Crystal; Space group; Case; Theory; Cell volume per atom [Å3/atom]; experiment
tetragonal CdInGa4; I-4m2; -; DFT (PBEsol); 20.4; -
LuO3; Cmcm; -; DFT (PBEsol); 11.0; -
rhombohedral gallium(III) oxide; R-3; -; DFT (r2SCAN); 10.1; Ga2O3 (C2/m): volume 10.44 Å³/atom (273 K, diffraction)
monoclinic Na2LaBiTe2S2; P2/m; -; MS2; 29.2; -
tetragonal Ni6GeAs; P4/mmm; -; N12; 10.9; -
monoclinic Ti2MoGa2; C2/m; -; DFT (PBEsol); 15.3; -
CdSn4Te5; I4; -; DFT (PBEsol); 30.2; -
B2 RhIn; -; -0.8% biaxial strain parallel to (110); DFT (PBEsol); 16.1; unstrained RhIn (Pm-3m): volume 16.32 Å³/atom (diffraction)
orthorhombic ordered CaAuSb0.75As0.25; Imm2; -; hybrid DFT (HSE06); 24.9; -
orthorhombic NiZnAl; Imma; -; DFT (r2SCAN); 14.7; -
orthorhombic Pt2B; Pnnm; -; DFT (PBEsol); 12.9; -
tetragonal SrLi2Te2; I4/mmm; -; vdW-DF3-opt2; 26.3; -
rhombohedral SrPt2Al; R-3m; -; r2SCAN+SOC; 22.0; -
tetragonal YNiHgSi2; I-4m2; -; DFT (r2SCAN); 17.3; -
cubic Rh2Sb; Fm-3m; -; hybrid DFT (HSE06); 17.6; Rh2Sb (Pnma): volume 15.89 Å³/atom (diffraction)
tetragonal La2Zn2AsSbO2; P4mm; -; DFT (PBEsol); 19.5; -
monoclinic Gd3Rb2TlS6; C2/m; -; DFT (r2SCAN); 27.6; -
monoclinic KZrAsO5; C2/c; -; SevenNet-l3i5 (machine-learned potential); 15.3; -
monoclinic Na2ThBrCl5; Cm; -; r2SCAN+D3(BJ); 29.3; -
tetragonal ZrCu2Ga; P4/mmm; -; optB86b-vdW; 15.5; -
rhombohedral GaAsO3; R3m; -; DFT (PBEsol); 12.4; -
rhombohedral RbBiS2; R3m; -; SCAN; 28.8; -
scheelite-type zirconium germanate; -; -; DFT (r2SCAN); 10.5; volume 10.41 Å³/atom (diffraction)
tetragonal ordered Ga0.5Al0.5P; I-42d; -; DFT (PBEsol); 20.3; -
orthorhombic Mn4ZnAl; Cmmm; -; DFT (PBEsol); 11.2; -
ramsdellite TiO2; Pnma; at 10 GPa; PET-OMAD-S (machine-learned potential); 10.1; TiO2 (Pnma) at ambient pressure: volume 11.43 Å³/atom (diffraction)
tetragonal BaAgC2; P4/mmm; -; DFT (r2SCAN); 19.3; -
orthorhombic tellurium dioxide; Fdd2; -; PET-MAD-S 1.6 (machine-learned potential); 15.9; TeO2 (P41212): volume 14.70 Å³/atom (diffraction)
orthorhombic Ta3Cr; Immm; -; HISS; 16.5; -
L12 MnNi3; Pm-3m; -; PET-OMat-S (machine-learned potential); 11.2; volume 11.60 Å³/atom (diffraction)
rhombohedral ordered In0.6Ga0.4As0.8Sb0.2; R3m; +1% biaxial strain parallel to (0001); DFT (r2SCAN); 27.9; -
hexagonal ordered Ba0.75Sr0.25GaSi; P-6m2; -; GAM; 27.0; -